{"compound": "CaSnF2I2", "space_group": "P4mm", "system": "sheet, 2 layers", "method": "rev-vdW-DF2", "computed smallest valence-to-conduction band gap at the same k-point [eV]": 1.721}
{"compound": "BiSbTe3", "space_group": "P2/m", "method": "PBE+D3", "computed smallest valence-to-conduction band gap at the same k-point [eV]": 0.209}
{"compound": "AlGa2As3 (110)", "space_group": "Cmc2_1", "system": "11.8 Å slab", "method": "DFT (LDA)", "computed smallest valence-to-conduction band gap at the same k-point [eV]": 1.258}
{"compound": "ordered Ga0.75Al0.25As", "space_group": "P3m1", "method": "DFT (PBEsol)", "computed smallest valence-to-conduction band gap at the same k-point [eV]": 0.575, "experimental value": "Ga0.75Al0.25As (alloy, F-43m): band gap 1.81 eV (film, 300 K, direct, reflectivity)"}
{"compound": "PbBrI", "space_group": "P3m1", "system": "ultrathin sheet, 3-layer slab", "method": "DFT (PBEsol)", "computed smallest valence-to-conduction band gap at the same k-point [eV]": 2.324}
{"compound": "GaInAsSb (11-20)", "space_group": "P3m1", "system": "8.6 Å slab", "method": "DFT (r2SCAN)", "computed smallest valence-to-conduction band gap at the same k-point [eV]": 1.234}
{"compound": "CsCl-type CsI", "space_group": "Pm-3m", "system": "(110) surface, 6.6 Å film", "method": "HSE06@PBE", "computed smallest valence-to-conduction band gap at the same k-point [eV]": 4.293, "experimental value": "bulk CsI (Pm-3m): band gap 6.37 eV"}
{"compound": "ZnSn2O3", "space_group": "P2_1/m", "system": "ultrathin sheet, 2-layer slab", "method": "HSE03", "computed smallest valence-to-conduction band gap at the same k-point [eV]": 2.156}
{"compound": "ordered Hf0.5Ti0.5O2 (100)", "space_group": "P-42_1m", "system": "9.5 Å slab", "method": "LAK", "computed smallest valence-to-conduction band gap at the same k-point [eV]": 3.456}
{"compound": "AsN", "space_group": "Cmc2_1", "method": "HSE06@PBE", "computed smallest valence-to-conduction band gap at the same k-point [eV]": 2.613}
{"compound": "Ag2Se", "space_group": "P212121", "system": "(100) surface, 6.7 Å film", "method": "DFT (PBEsol)", "computed smallest valence-to-conduction band gap at the same k-point [eV]": 0.779, "experimental value": "bulk Ag2Se (P212121): band gap 0.08 eV (293 K)"}
{"compound": "Sb2Te3", "space_group": "Pnma", "method": "PBE0@PBE", "computed smallest valence-to-conduction band gap at the same k-point [eV]": 1.373}
{"compound": "ordered Ge0.75Si0.25 (11-20)", "space_group": "R3m", "system": "5.9 Å film with H-terminated surfaces", "method": "HSE06@PBE", "computed smallest valence-to-conduction band gap at the same k-point [eV]": 2.110}
{"compound": "Al3In2P4As (100)", "space_group": "Imm2", "system": "6.0 Å slab", "method": "HSE06@PBE", "computed smallest valence-to-conduction band gap at the same k-point [eV]": 1.419}
{"compound": "MgCdSSe", "space_group": "R3m", "method": "revPBE+D3(BJ)", "computed smallest valence-to-conduction band gap at the same k-point [eV]": 1.753}
{"compound": "AlIn2N3 (010)", "space_group": "Imm2", "system": "5.1 Å slab", "method": "revTPSS", "computed smallest valence-to-conduction band gap at the same k-point [eV]": 0.652}
{"compound": "AlGa5N6 (10-10)", "space_group": "P31m", "system": "14.3 Å slab", "method": "HSE06@PBE", "computed smallest valence-to-conduction band gap at the same k-point [eV]": 3.347}
{"compound": "PbSnSSe", "space_group": "R3m", "system": "(11-20) surface, 6.4 Å film", "method": "HSE06@PBE", "computed smallest valence-to-conduction band gap at the same k-point [eV]": 1.213}
{"compound": "Si2N2O", "space_group": "Cmc2_1", "method": "DFT (PBEsol)", "computed smallest valence-to-conduction band gap at the same k-point [eV]": 4.955}
{"compound": "MoSSe", "space_group": "P3m1", "system": "ultrathin sheet, 1 layer thick", "method": "DFT (LDA)", "computed smallest valence-to-conduction band gap at the same k-point [eV]": 1.579}
{"compound": "Ga3Al2Sb5", "space_group": "Imm2", "method": "DFT (PBEsol)", "computed smallest valence-to-conduction band gap at the same k-point [eV]": 0.520, "experimental value": "Al0.4Ga0.6Sb (alloy, F-43m): band gap 1.16 eV (300 K, cast ingot, p-type 8.6e17 to 2.8e18 cm-3, optical)"}
{"compound": "ScYN2", "system": "thin (110)-oriented layer, approximately 10 Å thick, {100} in cubic notation, with indium replacing the outermost yttrium", "method": "DFT (LDA)", "computed smallest valence-to-conduction band gap at the same k-point [eV]": 0.448}
{"compound": "R-Nb2O5 (100)", "system": "12.9 Å slab", "method": "HSE06@PBE", "computed smallest valence-to-conduction band gap at the same k-point [eV]": 4.348, "experimental value": "bulk Nb2O5 (orthorhombic, Pbam): band gap 3.5 eV"}
{"compound": "GeSi2N4 (010)", "space_group": "P2_1/m", "system": "6.0 Å slab", "method": "PBE0@PBE", "computed smallest valence-to-conduction band gap at the same k-point [eV]": 3.559}
{"compound": "low quartz (SiO2)", "system": "(0001) facet, 11.0 Å slab", "method": "DFT (PBE)", "computed smallest valence-to-conduction band gap at the same k-point [eV]": 3.681, "experimental value": "bulk SiO2 (P42/mnm): optical gap 8.75 eV (single crystal, 290 K, optical absorption threshold)"}
{"compound": "CuAgS (100)", "space_group": "Cmcm", "system": "3.9 Å slab", "method": "GLLB-SC", "computed smallest valence-to-conduction band gap at the same k-point [eV]": 4.571, "experimental value": "bulk CuAgS (room-temperature orthorhombic (beta), Cmc21): band gap 0.9 eV (optical diffuse reflectance)"}
{"compound": "MoSeTe", "space_group": "P6_3mc", "system": "ultrathin sheet, 3-layer slab", "method": "DFT (LDA)", "computed smallest valence-to-conduction band gap at the same k-point [eV]": 0.199}
{"compound": "ordered PbSe0.6Te0.4 (100)", "space_group": "C2/m", "system": "12.7 Å slab", "method": "rSCAN", "computed smallest valence-to-conduction band gap at the same k-point [eV]": 1.218}
{"compound": "BaTeO3", "space_group": "P21/m", "system": "(001) surface, 6.8 Å film", "method": "HSE06@PBE", "computed smallest valence-to-conduction band gap at the same k-point [eV]": 5.138, "experimental value": "bulk BaTeO3 (P21/m): smallest direct gap 3.8 eV (powder, diffuse reflectance)"}
{"compound": "Na2PS3", "space_group": "C2/m", "method": "DFT (PBEsol)", "computed smallest valence-to-conduction band gap at the same k-point [eV]": 2.951}
{"compound": "ZrHfSr2O6", "space_group": "I4/m", "method": "PW91", "computed smallest valence-to-conduction band gap at the same k-point [eV]": 3.937}
{"compound": "ordered InSe0.5S0.5 (100)", "space_group": "Pmn2_1", "system": "4.0 Å slab", "method": "HSE06@PBE", "computed smallest valence-to-conduction band gap at the same k-point [eV]": 2.039}